Calculated properties

As measured, Ti (P63/mmc) has a mean surface energy of 1.7 J/m². According to r²SCAN+rVV10, the (0001) hcp Ti surface has an E_surf of 2.41 J/m2.
At the r2SCAN level, TaPd5Be4 (P4/mmm) shows an atomic volume of 12.1 Å³/atom.
Measurements on In2Ba2O5 (Ima2) find an optical gap of 2.94 eV (at an unstated temperature, by diffuse reflectance spectroscopy, on a polycrystal). According to HSE06, brownmillerite In2Ba2O5 has a calculated min. direct gap of 2.19 eV and a calculated band gap with SOC of 2.19 eV.
According to r2SCAN, tetragonal Zn2SiS4 (I-42m, No. 121) has an ε∞ (r2SCAN) of 5.18.